Task: estimate the PET-MAD-S 1.6 (machine-learned potential) result for TiVTa₆ (space group P4/mmm, no. 123).
Answer: bulk modulus K 138 GPa

Task: estimate the WC result for Au₃Cu (space group Pm3̄m, no. 221) (-1% biaxial strain in the (110) plane) (remark: doubtful: the k-mesh, or the interpolation on it, may be too coarse).
Answer: electronic density of states near the Fermi level (within about 0.2 eV) 0.315 states/eV per atom and Fermi-surface average of vF 8.375 10⁵ m/s

Q: What does HSE06+D3(BJ) give for ZrSe3 (space group P21/m)?
A: The lowest zone-centre optic mode frequency (negative when imaginary) is 50.27 cm⁻¹.

Q: What does DFT (PBEsol) give for Zn₄STe₃ (space group R3m, no. 160)?
A: The formation energy is -0.5 eV per atom.

Q: What does RS-DDH give for InGaP₂ (space group R3m, no. 160)?
A: The calculated band-gap energy is 1.5 eV.
Experimentally, InGaP2 (alloy, F-43m) has a band gap of 1.9 eV (295 K).

Task: estimate the DFT (PBEsol) result for ZnCd₄S₃Te₂ (space group P1, no. 1).
Answer: bulk modulus K 54 GPa

Q: What does DFT (PBEsol) give for Sn2SeS3 (space group R-3m) (-1.2% biaxial strain in the (0001) plane)?
A: The lowest zone-centre optic mode frequency (negative when imaginary) is 52.76 cm⁻¹.

Q: What does rVV10 give for HfSn₂SSe₅ (space group P3m1, no. 156)?
A: The me* is 0.40 mₑ.

Task: estimate the DFT (r2SCAN) result for Li4Sr3SnSiN6 (space group Cm).
Answer: mean bond length between the Si site and its 4 nearest neighbours 1.793 Å

Q: What does MN15-L give for Al4BP5 (space group R3m)?
A: The me* is 0.35 mₑ.

Q: What does LAK give for TiTa₂AlC₂ (space group P6₃/mmc, no. 194)?
A: The calculated band-gap energy is 0.0 eV.

Task: estimate the rev-vdW-DF2 result for Hf₂ZrSe₅Te (space group Cm, no. 8) (remark: doubtful: it includes the strain energy of another functional's geometry).
Answer: formation energy -1.3 eV per atom

Task: estimate the DFT (LDA) result for Ba₃STe₂ (space group I4/mmm, no. 139).
Answer: directionally averaged hole effective mass (harmonic mean) 0.336 mₑ

Q: What does hybrid DFT (HSE06) give for Ti₂W₂C₃ (space group Imm2, no. 44)?
A: The electronic density of states near the Fermi level (within about 0.2 eV) is 0.295 states/eV per atom.

Task: estimate the rVV10 result for MgNb₂O₂F₈ (space group C2/m, no. 12).
Answer: V/N 16 Å^3/atom

Q: What does SevenNet-l3i5 (machine-learned potential) give for Au₃Hg₂In₃Te₈ (space group P4̄, no. 81)?
A: The V/N is 35 Å^3/atom.

Task: estimate the GFN1-xTB (tight binding) result for In2Al3P5 (space group I-4m2) (at 3 GPa).
Answer: lowest zone-centre optic mode frequency (negative when imaginary) 43.46 cm⁻¹

Task: estimate the hybrid DFT (HSE06) result for GaB (space group R3m, no. 160).
Answer: V/N 12 Å^3/atom

Task: estimate the DFT (r2SCAN) result for FrRb₂TaO₄ (space group I4̄2m, no. 121) (-1% biaxial strain in the (001) plane).
Answer: calculated band-gap energy 4.0 eV

Q: What does DFT (PBEsol) give for NbV₅Ir₂ (space group P4̄m2, no. 115)?
A: The calculated band-gap energy is 0.0 eV.

Task: estimate the DFT (r2SCAN) result for zinc-blende SiGe (+2.4% biaxial strain in the (110) plane, other dimensions held) (remark: without LO-TO splitting).
Answer: highest optical phonon frequency at Γ 402 cm⁻¹
In the lab, Si0.5Ge0.5 (diamond-type random alloy, Fd-3m) shows a highest zone-centre phonon of 490 cm⁻¹ (film, 300 K, Raman scattering).

Task: estimate the DFT (PBEsol) result for PdNi₂Al (space group P4/mmm, no. 123) (at 5 GPa) (remark: without LO-TO splitting).
Answer: highest optical phonon frequency at Γ 327 cm⁻¹

Task: estimate the DFT (r2SCAN) result for MgHg2S3 (space group Immm) (on the lattice of MgCd2S3).
Answer: electronic density of states near the Fermi level (within about 0.2 eV) 0.225 states/eV per atom

Q: What does DFT (PBEsol) give for LiZrIrSn (space group F4̄3m, no. 216)?
A: The bulk modulus K is 152 GPa.

Task: estimate the DFT (PBEsol) result for Sr2Ca (space group I4/mmm).
Answer: lattice parameter along the a axis 4.103 Å, lattice constant c 17.09 Å, density 2.486 g cm⁻³ and ⟨dNN⟩ 4.002 Å

Task: estimate the r2SCAN+rVV10 result for Cu₂O (space group Fm3̄m, no. 225).
Answer: electronic density of states near the Fermi level (within about 0.2 eV) 1.328 states/eV per atom and Fermi-surface average of vF 1.096 10⁵ m/s

Q: What does evGW@r2SCAN give for vacancy-ordered double perovskite Cs2PbCl6 (space group Fm-3m)?
A: The calculated band-gap energy is 4.4 eV.

Q: What does PET-OMat-S (machine-learned potential) give for MnSnF6 (space group R-3) (remark: not the ground state)?
A: The V/N is 16 Å^3/atom.
When it is measured, the volume is 14.93 Å³/atom (diffraction).

Task: estimate the DFT (PBEsol) result for Y₃TeS₂ (space group P3̄m1, no. 164).
Answer: formation energy -1.9 eV per atom

Q: What does DFT (PBEsol) give for CdSiP₂ chalcopyrite?
A: The V/N is 21 Å^3/atom.

Q: What does MACE-MPA-0 (machine-learned potential) give for LaYSbO2 (space group I4mm)?
A: The G_VRH is 22.42 GPa, the VRH-averaged elastic modulus E is 61.13 GPa, the C11 is 129.0 GPa, the C12 is 82.68 GPa, the C13 is 42.83 GPa and the C33 is 98.04 GPa.

Q: What does r2SCAN+SOC give for TaMo₄ (space group I4/m, no. 87) (+3.6% biaxial strain in the (001) plane, other dimensions held)?
A: The electronic density of states near the Fermi level (within about 0.2 eV) is 0.476 states/eV per atom, the ΔE vs. the undeformed cell is 73.42 meV/atom and the avg. in-plane stress (+ = tension) is 18.77 GPa.